Simulation summary

## triboron silicide (space group Imma)
r2SCAN results
volume per atom: 10 Å^3/atom

## MgMnO4 (space group P-1)
r2SCAN results
volume per atom: 12 Å^3/atom

## Pt8Zr33N30 (space group P-1)
r2SCAN results
volume per atom: 13 Å^3/atom

## La (space group I-43m)
r2SCAN+rVV10 results
volume per atom: 35 Å^3/atom
expt.: La (Fm-3m): volume = 37.30 Å³/atom (diffraction)

## Ca2IrTaO6 (space group P2_1/c)
PBEsol results
volume per atom: 12 Å^3/atom

## Sr6MgTh6F30 (space group R-3)
r2SCAN+rVV10 results
volume per atom: 15 Å^3/atom

## PoS2 (space group P-3m1)
rev-vdW-DF2 results
volume per atom: 26 Å^3/atom

## Co2Ni2Zn (space group I4/mmm)
r2SCAN results
volume per atom: 11 Å^3/atom

## KBa2AsO (space group Pnma)
r2SCAN+rVV10 results
volume per atom: 28 Å^3/atom

## Mg13Cu15Be5 (space group Cm)
r2SCAN results
volume per atom: 14 Å^3/atom

## KNaAc2N4H4 (space group Cm)
r2SCAN results
volume per atom: 15 Å^3/atom

## NaYTe2 (space group R-3m)
r2SCAN+rVV10 results
volume per atom: 31 Å^3/atom